| compound | space group | case | functional | remark | result | experiment |
|---|---|---|---|---|---|---|
| orthorhombic GeSi11 | #25 | +2% axial strain in the [010] direction | PBEsol | - | calculated electronic band gap 0.26 eV | - |
| NaCl-type calcium monotelluride | - | -2% axial strain in the [001] direction | PBEsol | without LO-TO splitting | ω_max(Γ) 187 cm⁻¹ | - |
| monoclinic LiCoF4 | #14 | -1% axial strain in the [100] direction | PBE | not the ground state | a 5.474 angstrom; lattice parameter b 4.802 angstrom; lattice constant c 5.626 angstrom; mass per unit volume 3.487 g/cm³; mean nearest-neighbor separation 1.925 angstrom; d_min(F–first shell) 1.839 angstrom | LiCoF4 (P21/c): a = 5.447, c = 5.54 Å (Guinier X-ray powder diffraction, on the paper's own axes) |
| monoclinic Y2TaAsO8 | #8 | -3% isotropic strain within the (100) plane | PET-OMAD-S (machine-learned potential) | - | cell volume per atom 11.8 A^3/atom | - |
| monoclinic InAl3As4 | #10 | at a pressure of 7.5 GPa | rev-vdW-DF2 | - | density of states N(E) averaged over approximately E_F ± 0.2 eV 0.271 states/eV per atom | - |
| TaNbSe5 | Pmm2 | - | MACE-MPA-0 (machine-learned potential) | - | cell volume per atom 26.9 A^3/atom | - |
| orthorhombic RuCo2PtSi8 | #47 | - | PBEsol | - | density of states N(E) averaged over approximately E_F ± 0.4 eV 0.328 states/eV per atom | - |
| rhombohedral InBN2 | #160 | - | GW (G₀W₀@PBE) | - | calculated electronic band gap 1.52 eV | - |